compound, space group, case, experiment, functional, remark, highest Γ-point phonon frequency [cm⁻¹]
WC-type molybdenum phosphide, -, -, "highest zone-centre phonon = 409 cm⁻¹ (single crystal, Raman at room temperature)", DFT (LDA), without LO-TO splitting, 418
tetragonal Ca2YMg3, P4/mmm, -, -, DFT-PBEsol, without LO-TO splitting, 215
ZrPdSn, F-43m, "+2% biaxial strain in the (111) plane, other dimensions held", -, DFT-PBEsol, without LO-TO splitting, 190
hexagonal CuAg, P-6m2, -, -, SevenNet-0 (machine-learned potential), without LO-TO splitting, 200
orthorhombic Sc6AlN7, Immm, "(001) in-plane biaxial strain of +1.6%, no out-of-plane cell relaxation", -, DFT-HSE06, without LO-TO splitting, 712
rhombohedral Mg2Zn3S3Te2, R3m, "uniaxial strain ∥ [1-100]: +2%, transverse dimensions constant", -, DFT-HSE06, without LO-TO splitting, 360
monoclinic magnesium metastannate (MgSnO3), P21/m, keeping the MgGeO3 lattice, -, rVV10, without LO-TO splitting, 777
Ga3Al2P3Sb2, Imm2, -3% biaxial strain in the (001) plane, -, DFT-r2SCAN, without LO-TO splitting, 432